Calculated properties

fluorite-type SiO₂ by DFT-PBEsol -> volume 7.8 Å³ per atom [observed: SiO2 (P3221): volume 12.56 Å³/atom (298 K, diffraction)]
monoclinic Sn₄SSeTe₆ (Pm) by rev-vdW-DF2 -> volume 29.5 Å³ per atom
trigonal ordered Hg₀.₅Cd₀.₅S (P3m1) by DFT-PBEsol -> volume 25.2 Å³ per atom
NiCo2O4 (Fd-3m) by DFT-PBEsol -> volume 9.0 Å³ per atom
Fe2P (P-62m) by DFT-PBEsol -> volume 10.7 Å³ per atom [observed: volume 10.77 Å³/atom (diffraction)]
tetragonal Nb₂Ta₂C₃ (I4/mmm) by PET-OMat-S (machine-learned potential) -> volume 12.7 Å³ per atom
Na5Cl4Br (R-3m), +2.4% biaxial strain in the (0001) plane by DFT-PBEsol -> volume 23.3 Å³ per atom
MoN (P63/mmc), -1.6% biaxial strain in the (0001) plane by DFT (r2SCAN) -> volume 9.8 Å³ per atom [observed: unstrained MoN (P63mc): volume 10.01 Å³/atom (diffraction)]